Computed values

Calculations on W3VCN (Imm2) ((010)-plane biaxial strain: +1.5%) with PET-MAD-S 1.6 (machine-learned potential) yield a min. optical phonon freq. at Γ (imag. as negative) of 66.12 cm-1.
Calculations on orthorhombic CuGeO3 (Pmma) (-1% uniaxial strain along [010]) with CHGNet 0.3.0+D3(BJ) (machine-learned potential) (remark: not the ground state) yield a volume per atom of 11.8 Å³ per atom. Experiment gives unstrained CuGeO3 (Pmma) a volume of 11.98 Å³/atom (diffraction).
Calculations on SnPb3STe3 (Pmm2) with optB88-vdW yield a computed lowest direct bandgap of 0.472 eV.
With ωB97X, we obtain for CsKMg2As2 (P4mm) a computed E_gap of 5.39 eV.
With r²SCAN, we obtain for NaLiS (P4/nmm) a formation energy from the elements of -1.42 eV/atom.
Calculations on BeZnCdS2Se (P21) with SG4 yield a mean clamped-ion dielectric constant of 6.365 and a zero-frequency electronic refractive index (directional average) of 2.523.
With r2SCAN+rVV10, we obtain for In4NP3 (P3m1) a computed E_gap of 0.00 eV.
With GGA-PBEsol, we obtain for ZnCdOS (Cc) a volume per atom of 17.2 Å³ per atom.
With MS2, we obtain for CaHe2HfF6 (Fm-3m) (remark: doubtful: it includes the strain energy of another functional's geometry) a formation energy from the elements of -3.00 eV/atom.
With HSE06, we obtain for CaMg3Zn (I4mm) (remark: doubtful: it includes the strain energy of another functional's geometry) a formation energy from the elements of -0.04 eV/atom.
Calculations on In2Te (Cmcm) with HSE06 yield a volume per atom of 31.1 Å³ per atom.
With r²SCAN, we obtain for MnSnS4 (P2/m) (remark: doubtful: it includes the strain energy of another functional's geometry) a formation energy from the elements of -0.62 eV/atom.